Simulation summary

Measurements on La2TiCoO6 (P21/c) find an ordered moment of 2.88 μB (for Co, 1.5 K, neutron powder diffraction). We ran DFT-PBEsol on La2TiCoO6 (space group Fm-3m) and found that its density of electronic states g(E) within roughly 0.2 eV on either side of the Fermi level is 0.218 states/eV per atom, its spin polarization near E_F is 99.48 % and its max. atomic spin moment m_s is 0.885 μB. We ran DFT-PBEsol on TiMoN2 (space group P-6m2) and found that its density of electronic states g(E) within roughly 0.2 eV on either side of the Fermi level is 0.431 states/eV per atom, its ⟨v_F⟩ is 4.775 10⁵ m/s, its G_VRH is 67.46 GPa, its polycrystalline Young's modulus (Hill) is 187.0 GPa, its stiffness matrix element C11 is 348.2 GPa and its stiffness matrix element C12 is 296.6 GPa. Experimentally, Mo (Im-3m) has a shear modulus of 122 GPa (bcc), a Young's modulus of 343 GPa (bcc), a C11 of 463 GPa (bcc) and a C12 of 172.7 GPa (single crystal). We ran DFT-r2SCAN on Mo (space group Im-3m) and found that its density of electronic states g(E) within roughly 0.2 eV on either side of the Fermi level is 0.566 states/eV per atom, its ⟨v_F⟩ is 8.266 10⁵ m/s, its G_VRH is 125.8 GPa, its polycrystalline Young's modulus (Hill) is 327.2 GPa, its stiffness matrix element C11 is 491.8 GPa and its stiffness matrix element C12 is 165.0 GPa. We ran DFT (LDA) on B8 aluminum phosphide (+1% isotropic strain within the (0001) plane) (remark: doubtful) and found that its density of electronic states g(E) within roughly 0.2 eV on either side of the Fermi level is 0.151 states/eV per atom and its strain energy is 2.214 meV atom⁻¹. We ran DFT-r2SCAN on AuBiO2 (space group P4mm) (remark: doubtful) and found that its density of electronic states g(E) within roughly 0.2 eV on either side of the Fermi level is 0.053 states/eV per atom. We ran DFT-PBEsol on Fe2CoPt3Ni2 (space group Pmm2) (+1.5% biaxial strain parallel to (001), zero out-of-plane strain) (remark: doubtful) and found that its density of electronic states g(E) within roughly 0.2 eV on either side of the Fermi level is 0.783 states/eV per atom, its spin polarization near E_F is -53.17 % and its strain energy is 8.969 meV atom⁻¹. When LiAg3Pd2H4 (space group Amm2) (+2% [100] uniaxial strain, lateral dimensions fixed) is calculated with rev-vdW-DF2, the density of electronic states g(E) within roughly 0.2 eV on either side of the Fermi level is 0.128 states/eV per atom. When HfSTe (space group P63mc) (cell parameters taken from MoSTe) is calculated with PBE+D3(BJ), the density of electronic states g(E) within roughly 0.2 eV on either side of the Fermi level is 0.873 states/eV per atom.